First-principles data

Sn$_2$MoNb$_5$ (P-4m2), -1% biaxial strain in the (001) plane by r²SCAN → length of lattice vector a 5.204 angstrom, lattice parameter c 5.316 angstrom, theoretical density 9.204 g/cc, mean nearest-neighbour (NN) spacing 2.675 angstrom, shortest Nb–X distance (X in the first shell) 2.562 angstrom, largest Nb–ligand distance in the first coordination shell 3.264 angstrom
Mo$_4$W$_2$Nb$_3$ (P-3m1) by r²SCAN → length of lattice vector a 4.512 angstrom, lattice parameter c 8.346 angstrom, theoretical density 11.62 g/cc, mean nearest-neighbour (NN) spacing 2.745 angstrom
Ta$_2$CuO$_6$ (Cmmm) by r²SCAN → length of lattice vector a 6.583 angstrom, b 6.876 angstrom, lattice parameter c 9.179 angstrom, theoretical density 8.335 g/cc, mean nearest-neighbour (NN) spacing 1.951 angstrom
Pt$_2$Co (I4/mmm), +1% biaxial strain in the (001) plane by GGA-PBEsol → length of lattice vector a 2.718 angstrom, lattice parameter c 11.16 angstrom, theoretical density 18.08 g/cc, mean nearest-neighbour (NN) spacing 2.601 angstrom, shortest Co–X distance (X in the first shell) 2.601 angstrom, largest Co–ligand distance in the first coordination shell 2.718 angstrom
Ga6AlSb6As (R3m), at 2 GPa by r²SCAN → length of lattice vector a 4.254 angstrom, lattice parameter c 72.90 angstrom, theoretical density 5.454 g/cc, mean nearest-neighbour (NN) spacing 2.586 angstrom, average nearest-neighbor distance at the 4-coordinate Sb site 2.618 angstrom
In$_3$NP$_2$ (P3m1), +0.8% biaxial strain in the (0001) plane by r²SCAN → length of lattice vector a 3.997 angstrom, lattice parameter c 9.731 angstrom, theoretical density 5.186 g/cc, mean nearest-neighbour (NN) spacing 2.369 angstrom, shortest In–X distance (X in the first shell) 2.173 angstrom, largest In–ligand distance in the first coordination shell 2.549 angstrom
CaPS$_3$ (R-3) by HSE06+D3 → length of lattice vector a 6.504 angstrom, lattice parameter c 19.90 angstrom, theoretical density 2.286 g/cc, mean nearest-neighbour (NN) spacing 2.184 angstrom, shortest Ca–X distance (X in the first shell) 2.836 angstrom, largest Ca–ligand distance in the first coordination shell 2.897 angstrom
NiCo (P4/nmm) by r²SCAN → length of lattice vector a 2.473 angstrom, lattice parameter c 6.947 angstrom, theoretical density 9.195 g/cc, mean nearest-neighbour (NN) spacing 2.459 angstrom, shortest Ni nearest-neighbor distance 2.462 angstrom
SnRh$_6$Cr (P4/mmm) by GGA-PBEsol → length of lattice vector a 3.813 angstrom, lattice parameter c 7.675 angstrom, theoretical density 11.73 g/cc, mean nearest-neighbour (NN) spacing 2.634 angstrom
Ir$_2$Nb$_3$Ti$_3$ (Pmm2) by r²SCAN (remark: doubtful: a label or description may not fit the structure that was computed) → length of lattice vector a 5.075 angstrom, b 5.088 angstrom
Hf4GaC3 (P63/mmc) by r²SCAN → length of lattice vector a 3.290 angstrom, lattice parameter c 24.43 angstrom, theoretical density 11.89 g/cc, mean nearest-neighbour (NN) spacing 2.340 angstrom
Cu2HgSiS4 (I-42m) by HSE → length of lattice vector a 5.472 angstrom, lattice parameter c 10.42 angstrom, theoretical density 5.150 g/cc, mean nearest-neighbour (NN) spacing 2.241 angstrom, shortest Hg–X distance (X in the first shell) 2.566 angstrom, largest Hg–ligand distance in the first coordination shell 2.566 angstrom; vs lab value: Cu2HgSiS4 (orthorhombic, Pmn21): density = 5.2271 g/cm³ (X-ray density)
Tl$_2$AsBi (I-42d) by r²SCAN → length of lattice vector a 6.607 angstrom, lattice parameter c 13.06 angstrom, theoretical density 8.071 g/cc, mean nearest-neighbour (NN) spacing 2.795 angstrom
Ta$_2$Lu$_3$Y$_3$O$_{14}$ (C2) by r²SCAN → length of lattice vector a 10.42 angstrom, b 7.475 angstrom, lattice parameter c 7.383 angstrom, theoretical density 7.953 g/cc, mean nearest-neighbour (NN) spacing 2.085 angstrom, lattice angle β of the conventional cell 90.04 °
BrF$_5$ (Cmc2$_1$) by HSE06+D3 (remark: doubtful: two programs disagree under rev-vdW-DF2) → length of lattice vector a 6.449 angstrom, b 7.339 angstrom
CdPdMnTi (Pmmm) by GGA-PBEsol (remark: doubtful) → length of lattice vector a 3.550 angstrom, b 4.025 angstrom, lattice parameter c 4.239 angstrom, theoretical density 8.819 g/cc, mean nearest-neighbour (NN) spacing 2.683 angstrom, shortest Ti–X distance (X in the first shell) 2.683 angstrom
GaInCu$_2$S$_4$ (I-42m), at 6 GPa by HSE → length of lattice vector a 5.328 angstrom, lattice parameter c 10.60 angstrom, theoretical density 4.855 g/cc, mean nearest-neighbour (NN) spacing 2.280 angstrom, shortest Cu–X distance (X in the first shell) 2.266 angstrom, largest Cu–ligand distance in the first coordination shell 2.266 angstrom
InCoMn$_2$ (F-43m) by GGA-PBEsol (remark: doubtful) → length of lattice vector a 5.963 angstrom, theoretical density 8.886 g/cc, mean nearest-neighbour (NN) spacing 2.582 angstrom; vs lab value: a = 6.142 Å (polycrystal, powder XRD)
Hg$_2$GeSiP$_4$ (I-4) by r²SCAN → length of lattice vector a 5.691 angstrom, lattice parameter c 10.75 angstrom, theoretical density 5.971 g/cc, mean nearest-neighbour (NN) spacing 2.341 angstrom
CuAu-type GaInP$_2$, -2.4% biaxial strain in the (001) plane by GGA-PBEsol → length of lattice vector a 3.893 angstrom, lattice parameter c 5.822 angstrom, theoretical density 4.638 g/cc, mean nearest-neighbour (NN) spacing 2.396 angstrom, shortest Ga–X distance (X in the first shell) 2.358 angstrom, largest Ga–ligand distance in the first coordination shell 2.358 angstrom
Mn$_5$Si$_3$ (P6$_3$/mcm), +1% biaxial strain in the (0001) plane by r²SCAN → length of lattice vector a 6.744 angstrom, lattice parameter c 4.503 angstrom, theoretical density 6.720 g/cc, mean nearest-neighbour (NN) spacing 2.298 angstrom, shortest Mn–X distance (X in the first shell) 2.252 angstrom, largest Mn–ligand distance in the first coordination shell 2.853 angstrom; vs lab value: unstrained Mn5Si3 (D8_8, P63/mcm): a = 6.9, c = 4.8 Å; unstrained Mn5Si3 (P63/mcm): density = 6.02 g/cm³ (X-ray)
C10H2CuF12O4 (P-1), at 4 GPa by r²SCAN+D3(BJ) → length of lattice vector a 4.614 angstrom, lattice parameter c 10.96 angstrom, theoretical density 2.844 g/cc, mean nearest-neighbour (NN) spacing 1.296 angstrom, shortest C–X distance (X in the first shell) 1.071 angstrom, largest C–ligand distance in the first coordination shell 1.529 angstrom; vs lab value: C10H2CuF12O4 (P-1): a = 5.428, b = 5.849 Å (100 K, crystal structure analysis, on the paper's own axes)
rock-salt CdS (Fm-3m), at 2.5 GPa by HSE → length of lattice vector a 5.407 angstrom, theoretical density 6.072 g/cc, mean nearest-neighbour (NN) spacing 2.703 angstrom, shortest Cd–X distance (X in the first shell) 2.703 angstrom, largest Cd–ligand distance in the first coordination shell 2.703 angstrom, volumetric strain -2.838 %; vs lab value: CdS (Fm-3m) at ambient pressure: a = 5.464 Å (powder); CdS (hexagonal, P63mc) at ambient pressure: density = 4.826 g/cm³ (single crystal, 298 K)
C6H4ClNO2 (P-1), at 4.5 GPa by HSE06+D3 → length of lattice vector a 3.448 angstrom, b 5.477 angstrom, lattice parameter c 13.99 angstrom, theoretical density 2.028 g/cc, mean nearest-neighbour (NN) spacing 1.193 angstrom, shortest C–X distance (X in the first shell) 1.076 angstrom; vs lab value: C6H4ClNO2 (P-1): a = 3.741, b = 5.761, c = 14.737 Å (single crystal, 90 K, single-crystal X-ray diffraction, on the paper's own axes)